First-principles data

NiAs-type SnCu (space group P6₃/mmc, no. 194) was studied in DFT (PBEsol), where its cell volume per atom equals 18.3 Å³ per atom. Experiment gives SnCu (P63/mmc) a volume of 19.33 Å³/atom (diffraction).
Within RPBE, intermetallic NbRu (space group P4/mmm, no. 123) is found to have a cell volume per atom of 16.3 Å³ per atom. As measured, it has a volume of 15.21 Å³/atom (diffraction).
Within PW91, intermetallic WMo (space group Cmmm, no. 65) (+0.75% biaxial strain in the (010) plane) is found to have a cell volume per atom of 16.1 Å³ per atom.
Within DFT (PBE), AlWRu (space group I4mm) (at 16 GPa) is found to have a cell volume per atom of 13.6 Å³ per atom.
Ga₃N₂Sb (space group I4̄m2, no. 119) was studied in PET-OMAD-S (machine-learned potential), where its cell volume per atom equals 16.2 Å³ per atom.
BaZrO2Cl2 (space group P4mm) (at 4 GPa) was studied in PET-OMat-S (machine-learned potential), where its cell volume per atom equals 18.2 Å³ per atom.
PbGe₂C (space group P3m1, no. 156) (at 2 GPa) was studied in DFT-LDA, where its cell volume per atom equals 18.1 Å³ per atom.
Gd3RuRh (space group P63/m) was studied in PBE+U, where its cell volume per atom equals 24.7 Å³ per atom.
Within EAM (force field), intermetallic CuZr (space group Cm, no. 8) (-1% biaxial strain in the (001) plane) (remark: doubtful: it relaxed to a cell whose proportions differ from the given one's by over 8%) is found to have a cell volume per atom of 18.0 Å³ per atom.
Within PBE+U, LaCo₂Bi₂O₇ (lanthanum cobalt bismuth oxide) (space group Cmc2₁, no. 36) is found to have a cell volume per atom of 13.8 Å³ per atom.
Within non-SCC DFTB (tight binding), SiO₂ (space group P6₂22, no. 180) (-2% uniaxial strain along [11-20]) is found to have a cell volume per atom of 12.9 Å³ per atom. As measured, unstrained SiO2 (P6222) has a volume of 13.23 Å³/atom (diffraction).
MgSiF₆ (space group P4/mmm, no. 123) was studied in rev-vdW-DF2, where its cell volume per atom equals 13.4 Å³ per atom.
Within DFT (PBEsol), Mg₂CdZn₃O₆ (magnesium cadmium zinc oxide) (space group Pmmm, no. 47) (+0.8% biaxial strain in the (001) plane) is found to have a cell volume per atom of 10.4 Å³ per atom.
Within DFT-LDA, GeBi₂Sb₂Te₇ (space group P3m1, no. 156) is found to have a cell volume per atom of 30.7 Å³ per atom.
Within MACE-MPA-0+D3(BJ) (machine-learned potential), InGaPAs (space group Cm, no. 8) is found to have a cell volume per atom of 24.4 Å³ per atom.
Within DFT-LDA, BaSrZr2O6 (space group Amm2) (-1.5% biaxial strain in the (001) plane) is found to have a cell volume per atom of 13.8 Å³ per atom.